perovskite SmRhO3 was studied in DFT (r2SCAN), where its volume per atom equals 11.9 Å3/atom. In the lab, SmRhO3 (Pnma) shows a volume of 11.81 Å³/atom (294 K, diffraction).
Within hybrid DFT (HSE06), sinoite (disilicon dinitride oxide) is found to have a volume per atom of 11.9 Å3/atom. Measurements on it find a volume of 11.82 Å³/atom (diffraction).
Within DFT (r2SCAN), GdNiAl2 (No. 63) is found to have a volume per atom of 18.0 Å3/atom.
Within DFT (r2SCAN), Co15Ir8B6 (No. 225) is found to have a volume per atom of 11.0 Å3/atom.
Within DFT (r2SCAN), HfPd2Cu (No. 123) is found to have a volume per atom of 15.4 Å3/atom.
Within r²SCAN+rVV10, ZrPdGe (No. 62) is found to have a volume per atom of 17.0 Å3/atom.
RhCu6Au (No. 63) was studied in DFT (r2SCAN), where its volume per atom equals 12.6 Å3/atom.
RbAu (Fm-3m) was studied in DFT (r2SCAN), where its volume per atom equals 42.1 Å3/atom. In the lab, RbAu (Pm-3m) shows a volume of 34.64 Å³/atom (diffraction).
Within DFT (r2SCAN), Ti2Nb3Si3 (No. 193) is found to have a volume per atom of 15.6 Å3/atom.
Within r²SCAN+rVV10, PbZrSi2O8 (P2/c) is found to have a volume per atom of 12.8 Å3/atom.
Li2Tl2OBr2 (I4/mmm) was studied in rev-vdW-DF2, where its volume per atom equals 22.9 Å3/atom.
Within r²SCAN+rVV10, Pd2ZrTe4 (No. 164) is found to have a volume per atom of 23.6 Å3/atom.
Within r²SCAN+rVV10, ReO3Br (No. 31) is found to have a volume per atom of 20.0 Å3/atom.
Within DFT (PBEsol), full-Heusler YPd2Sb is found to have a volume per atom of 18.9 Å3/atom.
ZnInAlSe4 (No. 82) was studied in r²SCAN+rVV10, where its volume per atom equals 25.2 Å3/atom.
Within r²SCAN+rVV10, Rb3TaS4 (No. 114) is found to have a volume per atom of 31.9 Å3/atom.